DFT results

At the PBEsol level, 4H-silicon carbide shows a frequency of the lowest Γ-point optical mode (negative values denote imaginary frequencies) of 187.9 cm⁻¹.

At the r²SCAN level, wüstite (iron(II) oxide) (+3% uniaxial strain along [111]) shows a density of states within about 0.2 eV of the Fermi energy of 0.602 states/eV per atom, an average Fermi velocity of 3.133 10⁵ m/s, a spin polarisation near the Fermi level of -99.97 % and a largest on-site spin moment of 3.676 Bohr magnetons. Experiment gives FeO (Fm-3m) an ordered moment of 4.03 μB (for Fe, for the composition Fe₀.₉₉O, at 8 K, by neutron diffraction, on a powder).

At the PET-MAD-S 1.6 (machine-learned potential) level, HfMo₂N₃ (P6̄m2, hexagonal) (-2.4% biaxial strain in the (0001) plane) shows an E_strain of 18.54 meV atom⁻¹ and a mean in-plane stress (negative in compression) of -12.25 GPa.

According to r²SCAN, L12 Ir₃Zr (Pm3̄m, cubic) has a volume per atom of 15.5 Å^3/atom. Experimentally, it has a volume of 15.29 Å³/atom (diffraction).

According to PBEsol, CrN (chromium nitride) (I4/mmm, tetragonal) (-1.2% biaxial strain in the (001) plane) has a calculated band gap Eg of 0.00 eV.

According to PBE, Mg₂O₃Zn (P3̄m1, trigonal) (-0.5% uniaxial strain along [0001]) has a volume per atom of 9.9 Å^3/atom.

At the rev-vdW-DF2 level, Bi₂GeTe₄ (R3̄m, rhombohedral) shows a volume per atom of 32.5 Å^3/atom. Measurements on Bi2GeTe4 (R-3m) find a volume of 29.61 Å³/atom (diffraction).

At the PBE+D3(BJ) level, ordered Hf₀.₇₅Ti₀.₂₅Te₂ (P2/m, monoclinic) (-0.75% biaxial strain in the (001) plane) shows a maximum first-shell Ti–neighbour separation r_max of 2.784 Å and an out-of-plane strain normal to (001) of 0.339 %.

According to PBE, cubic perovskite NbO₃Sr (Pm3̄m, cubic) (at 5 GPa) has a density of states within about 0.2 eV of the Fermi energy of 0.239 states/eV per atom.

According to WC, Pb3S2Se (I4/mmm) (+0.8% biaxial strain in the (001) plane) has a me* of 0.14 m0.

At the PBEsol level, orthorhombic perovskite strontium zirconate (Pnma, orthorhombic) (+0.75% uniaxial strain along [010]) shows an E_strain of 0.536 meV atom⁻¹ and a uniaxial stress σ (positive in tension) of 1.740 GPa.

According to PBE, ordered Sn₀.₁₂₅Ge₀.₆₂₅Si₀.₂₅ (R3m, rhombohedral) (+1.5% biaxial strain in the (0001) plane, other dimensions held) has a density of states within about 0.2 eV of the Fermi energy of 0.049 states/eV per atom, an E_strain of 4.765 meV atom⁻¹ and a mean in-plane stress (negative in compression) of 2.136 GPa.

According to r2SCAN+rVV10, HfPtSe2Te2 (Pm) (-4.5% biaxial strain in the (100) plane) has a calculated band gap Eg of 0.00 eV.

At the r2SCAN+D3(BJ) level, orthorhombic SiSe2 (Ibam) (+3% biaxial strain in the (100) plane, other dimensions held) (remark: without LO-TO splitting) shows a maximum zone-center phonon frequency (no LO-TO splitting) of 497 cm⁻¹. In the lab, unstrained SiSe2 (bulk chain structure of edge-sharing tetrahedra, Ibam) shows a highest zone-centre phonon of 515 cm⁻¹ (Raman).

According to PBE, Ni₂O₄Zn (Imma, orthorhombic) has a magnetization M of 0.11 μB/atom.

At the LAK level, IrNi3GeSi3 (Pm) (remark: doubtful: it includes the strain energy of another functional's geometry) shows an E_form of -0.37 eV/atom.

At the PBEsol level, Hf₂N₅Ti₂V (I4/mmm, tetragonal) (+1% biaxial strain in the (001) plane) shows an out-of-plane strain normal to (001) of -0.398 %.

At the PBEsol level, WMoO6 (Cmm2) shows a calculated band gap Eg of 0.95 eV.

At the PBEsol level, Sc5InN6 (P4/mmm) shows a frequency of the lowest Γ-point optical mode (negative values denote imaginary frequencies) of 104.7 cm⁻¹.

According to PBE+D3(BJ), ReSe₈W₃ (P6̄m2, hexagonal) has a K0 of 51 GPa.

At the PBEsol level, an ultrathin sheet of Bi₃S₆Sb (remark: doubtful) shows an IP of 6.14 eV.

According to LDA, CaCo₅HfNi₅ (Cmm2, orthorhombic) (-1.2% uniaxial strain along [010]) has a volume per atom of 12.2 Å^3/atom.

At the PBEsol level, GeNiPt₃Si₃ (Pm, monoclinic) (at 7.5 GPa) shows a length of lattice vector a of 5.424 Å, a b-axis lattice constant of 3.524 Å, a lattice parameter c of 5.831 Å, a D_calc of 11.93 g cm⁻³, a nearest-neighbor distance averaged over all atoms of 2.361 Å and a shortest bond length from Ni to its first coordination sphere of 2.338 Å.

At the HSE06@PBE level, Al₂CdGeO₆ (R3, rhombohedral) (+1.5% shear strain between [1-100] and [11-20]) shows a calculated Eg^dir of 4.256 eV.

At the PBEsol level, Rb2Au2I5Cl (Cm) (-3% biaxial strain in the (100) plane, other dimensions held) (remark: doubtful: the gap is so narrow that the bands may be inverted) shows an orientationally averaged effective hole mass (harmonic average) of 0.196 m0.

At the PBE level, Au₃Cu₃Sn₂ (Amm2, orthorhombic) shows a density of states within about 0.2 eV of the Fermi energy of 0.271 states/eV per atom.

At the r²SCAN level, alpha-H₂LiN (-3% biaxial strain in the (110) plane) (remark: without LO-TO splitting) shows a maximum zone-center phonon frequency (no LO-TO splitting) of 3523 cm⁻¹. In the lab, unstrained H2LiN (I-4) shows a highest zone-centre phonon of 3310 cm⁻¹ (powder, FT-IR transmission).

According to LDA, Al5P2As2Sb (I-4m2) has a θD from the mean sound velocity of 399.7 K.

According to PBEsol+SOC, C₂K₂Pd (P3̄m1, trigonal) has a me* of 0.37 m0.

At the r²SCAN level, Ag3Al5 (P4/mmm) (+3% biaxial strain in the (001) plane) shows a length of lattice vector a of 4.169 Å, a lattice parameter c of 7.887 Å, a D_calc of 5.553 g cm⁻³, a nearest-neighbor distance averaged over all atoms of 2.862 Å, a shortest bond length from Al to its first coordination sphere of 2.855 Å and a maximum first-shell Al–neighbour separation r_max of 2.948 Å.

At the SevenNet-0+D3(BJ) (machine-learned potential) level, MgO₂Sn (P4mm, tetragonal) shows an E_form of -1.81 eV/atom.

At the PET-MAD-S 1.6 (machine-learned potential) level, rock-salt germanium monosulfide (Fm3̄m, cubic) shows a Voigt–Reuss–Hill shear modulus of 36.33 GPa, a Young's modulus E in the Hill approximation of 89.74 GPa, a c11 of 156.5 GPa, a c12 of 6.49 GPa, a c44 of 21.32 GPa and a VRH Poisson's ratio of 0.235.